Computed values

DFT-PBEsol predicts that Hf₂AlB₆ (#191) has a near-Fermi-level density of states (DOS, window half-width ≈ 0.2 eV) of 0.141 states/eV per atom, a VRH shear modulus G of 193.8 GPa, an E_Hill of 458.4 GPa, a second-order elastic constant C11 of 550.3 GPa, a second-order elastic constant C12 of 106.8 GPa and a second-order elastic constant C13 of 122.1 GPa.
DFT-HSE06 predicts that chalcopyrite CuAlSe2 (I-42d) (-1% biaxial strain in the (100) plane) has a calculated band-gap energy of 2.3 eV. Measurements on unstrained CuAlSe2 (chalcopyrite, I-42d) find a band gap of 2.71 eV.
HSE06+D3(BJ) gives ZrS₂ (#166) (at a pressure of 1.5 GPa) a calculated minimum direct band gap of 2.157 eV.
r²SCAN+D3(BJ) gives NbMo₃S₈ (#160) an E_form of -1.1 eV atom⁻¹.
revTPSS gives cubic Laves phase TiCr₂ ((001) plane strained biaxially by +3%) a volume of 13 Å³ per atom. Measurements on unstrained TiCr2 (P63/mmc) find a volume of 14.05 Å³/atom (diffraction).
DFT-r2SCAN gives cubic Li₃Sb (shear strain of +3.6% between the [110] and [001] directions) a min. optical phonon freq. at Γ (imag. as negative) of 145.0 cm^-1.
DFT-r2SCAN gives AgGaI4 (I-4) a calculated minimum direct band gap of 2.804 eV.
DFT (LDA) gives PdTe2 (P-3m1) (-2.25% uniaxial strain along [0001]) a volume of 23 Å³ per atom. Experiment gives unstrained PdTe2 (P-3m1) a volume of 23.90 Å³/atom (113 K, diffraction).
DFT-HSE06 predicts that ordered In₀.₅Al₀.₅P (#115) ((001) plane strained biaxially by +2%) has a calculated band-gap energy of 2.4 eV. Experiment gives In0.5Al0.5P (zincblende random alloy, F-43m) a smallest direct gap of 2.6 eV (film, low-temperature optical absorption).
DFT-PBEsol gives Cu₃Ni (#194) a volume of 11 Å³ per atom.
DFT-r2SCAN gives CuGeP2 (I-42d) a unit-cell parameter a of 5.324 Å, a lattice parameter c of 10.49 Å, a density ρ of 4.427 g/cm³ and a mean nearest-neighbour distance of 2.272 Å.
AM05 predicts that Sn₂Ge₃S₂Te₃ (#8) (uniaxial [100] strain of +0.5%) has a calculated minimum direct band gap of 0.493 eV.
DFT-HSE06 gives LuZrSbO6 (P312) a calculated band-gap energy of 4.9 eV.
DFT-r2SCAN gives cubic diamond (C) ((110) plane strained biaxially by +3%) a static dielectric constant ε0 of 6. Measurements on unstrained C (diamond, Fd-3m) find a static permittivity of 5.68.
DFT-PBEsol predicts that Zr₃Pt₄As₄ (#121) (same cell size and shape as Zr₃Pt₄Sb₄) (remark: doubtful: the gap is so narrow that the bands may be crossed or inverted) has a calculated minimum direct band gap of 0.138 eV.
DFT-r2SCAN predicts that ordered RhCd₀.₅Hg₁.₅ (#65) has a volume of 18 Å³ per atom.
DFT-r2SCAN predicts that orthorhombic VIr (uniaxial [100] strain of -1%) has a volume of 14 Å³ per atom. In experiments on unstrained VIr (Cmmm), the volume is 13.67 Å³/atom (diffraction).
DFT-r2SCAN gives ordered SnS₁.₅Se₀.₅ (#46) ((001) plane strained biaxially by -2%) a longest S–X distance (X = first-shell neighbor) of 2.595 Å and a strain along the (001) plane normal of 1.093 %.
DFT-HSE06 predicts that Cs₂TlInCl₄ (#10) has an E_form of -1.5 eV atom⁻¹.
DFT-r2SCAN predicts that AgAlSe2 (P3m1) (-0.5% biaxial strain in the (0001) plane) has a volume of 21 Å³ per atom. In the lab, unstrained AgAlSe2 (I-42d) shows a volume of 23.83 Å³/atom (diffraction).
mTASK gives BaCdOSe (#186) an orientationally averaged effective hole mass (harmonic average) of 0.562 mₑ.
vdW-DF gives ordered Sn₀.₂₅Ge₀.₇₅S₂ (#81) a calculated band-gap energy of 2.4 eV.
TM predicts that Hf2S2SeTe (P3m1) has a near-Fermi-level density of states (DOS, window half-width ≈ 0.2 eV) of 0.210 states/eV per atom.
DFT (LDA) gives Sc₂Si₃ (#44) (same cell size and shape as Y₂Si₃) a calculated band-gap energy of 0.0 eV.
r²SCAN+D3(BJ) gives InGaBi₂S₂ (#8) an orientationally averaged effective hole mass (harmonic average) of 0.224 mₑ.
DFT-HSE06 gives WIn2AsO8 (Cmmm) an E_form of -1.6 eV atom⁻¹.
DFT-HSE06 predicts that Ta₂Nb₃Bi (#38) has a near-Fermi-level density of states (DOS, window half-width ≈ 0.4 eV) of 0.537 states/eV per atom, a highest Γ-point phonon frequency of the simulation cell of 231.1 cm^-1 and a ΔE_mix vs. Cmmm Nb₅Bi and Cmmm Ta₅Bi of 21.62 meV atom⁻¹.
DFT-r2SCAN predicts that LiBa₂NS (#123) has a density ρ of 4.526 g/cm³, a mean nearest-neighbour distance of 2.575 Å, a unit-cell parameter a of 5.480 Å, a lattice parameter c of 4.003 Å and an average nearest-neighbor distance at the 2-coordinate Ba site of 2.740 Å.
MS2 gives YAlSi₂ (#164) (remark: doubtful) a near-Fermi-level density of states (DOS, window half-width ≈ 0.2 eV) of 0.269 states/eV per atom.
PET-OMat-S (machine-learned potential) predicts that ScV₃B₈ (#191) has a bulk modulus B of 248 GPa.
DFT-r2SCAN predicts that 2H-ScCuO2 (P63/mmc) (+2.25% shear strain between [0001] and [11-20]) has a mean nearest-neighbour distance of 1.902 Å, a minimum first-shell distance around Sc of 2.122 Å and a longest Sc–X distance (X = first-shell neighbor) of 2.124 Å.
PET-OMAD-S (machine-learned potential) predicts that CuIn₂PSe₂ (#119) (at a pressure of 8 GPa) has a volume of 22 Å³ per atom.